DFT results

TiO₂-II, [010] axis strained uniaxially by +2.4% / GFN1-xTB (tight binding) / volume: 9.3 Å³ per atom [measured: unstrained TiO2 (P42/mnm): volume = 10.41 Å³/atom (diffraction)]